DFT results

Formula & Space group & Case & Method & Remark & Result & experiment \\
\hline
Na4Au2SbAs & Amm2 & -0.75% biaxial strain in the (100) plane & HSE06@PBE & - & calculated energy gap 0.72 eV & - \\
ordered Ta$_{0.5}$Nb$_{1.5}$AsBi & Pmm2 & +1.5% uniaxial deformation along [001] & PBEsol & - & a 3.560 angstrom; cell length b 3.582 angstrom; unit-cell edge length c 12.48 angstrom; mass density 10.72 g/cc; nearest-neighbor distance averaged over all atoms 2.693 angstrom; minimum distance from Nb to its nearest neighbors 2.634 angstrom & - \\
GeBiAsTe$_{4}$ & I$\bar{4}$m2 & - & PBEsol & - & mass density 6.959 g/cc; nearest-neighbor distance averaged over all atoms 2.930 angstrom; a 5.967 angstrom; unit-cell edge length c 11.62 angstrom; average As-site bond length (6 nearest neighbors) 2.950 angstrom & - \\
Fe$_{5}$Pt$_{3}$Ni$_{2}$ & P4/mmm & - & PET-OMat-S (machine-learned potential) & - & heat of formation -0.14 eV per atom & - \\
Sr$_{4}$PdO$_{6}$ & R$\bar{3}$c & - & PBEsol & doubtful: it includes the strain energy of another functional's geometry & heat of formation -2.30 eV per atom & - \\
MoSiC$_{2}$ & P$\bar{4}$m2 & +3% (001) biaxial strain, out-of-plane dimension fixed & PBE & - & average DOS within approximately ±0.2 eV of the Fermi level 0.678 states/eV per atom; mean Fermi velocity ⟨v$_{F}$⟩ 3.863 10⁵ m/s; strain energy per atom 26.39 meV per atom; mean biaxial stress (tension positive) 11.25 GPa & - \\
ordered LuGa$_{0.5}$Al$_{0.5}$O$_{3}$ & C2/m & - & PBE+D3(BJ) & - & cell volume per atom 11.1 Å^3/atom & - \\
rock-salt GaAs & - & - & GFN1-xTB (tight binding) & - & Debye temperature derived from elastic moduli 228.9 K & GaAs (F-43m): Debye temperature 347 K (calorimetric, heat capacity from 1 to 30 K) \\
orthorhombic tridymite (SiO2) & C2221 & +2% biaxial strain in the (001) plane & PET-OMAD-S (machine-learned potential) & without LO-TO splitting & ω$_{max}$(Γ) 1230 cm⁻¹ & unstrained SiO2 (rutile (stishovite), P42/mnm): highest zone-centre phonon 967 cm⁻¹ (Raman scattering) \\
Cd$_{2}$MgS$_{3}$ & P3m1 & - & vdW-DF-cx & - & reciprocal of the direction-averaged inverse hole effective mass 0.400 m₀ & - \\
Sc$_{2}$PbSnO$_{6}$ & R3 & under +2.25% shear between [1$\bar{1}$00] and [11$\bar{2}$0] & PBEsol & - & nearest-neighbor distance averaged over all atoms 2.094 angstrom; minimum distance from Sc to its nearest neighbors 2.029 angstrom; longest Sc bond length in the first coordination shell 2.247 angstrom & - \\
Ni$_{3}$Fe & I4/mmm & - & PBE & - & cell volume per atom 11.1 Å^3/atom & Ni3Fe (Pm-3m): volume 11.14 Å³/atom (diffraction) \\
HfTiN2 & P4/mmm & at 4 GPa & PBE & - & cell volume per atom 10.6 Å^3/atom & - \\
SnSe & - & 2D slab & HSE06@PBE & - & E$_{vac}$ − E$_{VBM}$ 4.57 eV & - \\
ZnCd3O4 & P-43m & -1% biaxial strain in the (111) plane & PBE & - & cell volume per atom 15.6 Å^3/atom & - \\
ordered ZrS$_{0.5}$Se$_{1.5}$ & - & 2D slab & r2SCAN+rVV10 & - & E$_{vac}$ − E$_{VBM}$ 6.18 eV & - \\